First-principles data

orthorhombic AuInTe2 (space group Ibam)
functional: GGA-PBEsol
computed band gap: 0.40 eV

orthorhombic Ag2Se
functional: r²SCAN
computed band gap: 0.00 eV
expt.: band gap 0.15 eV (orthorhombic)

tetragonal Ag2SrGeS4 (space group I-42m)
functional: HSE
computed band gap: 1.36 eV
expt.: band gap 1.73 eV (tetragonal Ag2BaGeS4 type, powder, diffuse reflectance)

monoclinic Ca2YCuS4 (space group C2/m)
functional: HSE
computed band gap: 1.91 eV

orthorhombic SnAs2S (space group Pmn21)
functional: DD-r2SCANH with spin-orbit coupling
computed band gap: 0.84 eV

monoclinic LiBaLaWO6 (space group C2/c)
functional: HSE
computed band gap: 4.51 eV

trigonal CaCd2P2 (space group P-3m1)
functional: HSEsol
computed band gap: 1.62 eV
expt.: band gap 1.58 eV (powder, photoluminescence)

orthorhombic CsBiOF2 (space group Pnma)
functional: an optimally tuned hybrid with spin-orbit coupling
computed band gap: 5.38 eV

monoclinic TlLu(PO4)2 (space group C2/m)
functional: HSE
computed band gap: 3.99 eV

Ca3GeN3 (space group R-3)
functional: evGW0
computed band gap: 1.63 eV

TlNbF6 (space group R-3)
functional: HSE
computed band gap: 5.28 eV

tetragonal SrGeB2O6 (space group P4cc), no spin
functional: r²SCAN
computed band gap: 4.25 eV

tetragonal TlFe2Se2 (space group I4/mmm)
functional: r²SCAN
computed band gap: 0.00 eV

cubic Ca7Se6Cl2 (space group Fm-3m)
functional: r2SCAN+rVV10
computed band gap: 1.96 eV

orthorhombic Cs2SnAs2 (space group Ibam)
functional: GGA-PBE
computed band gap: 0.78 eV

rhombohedral Tl3SbS3 (space group R3m)
functional: r2SCANh
computed band gap: 2.26 eV
expt.: band gap 1.48 eV (direct)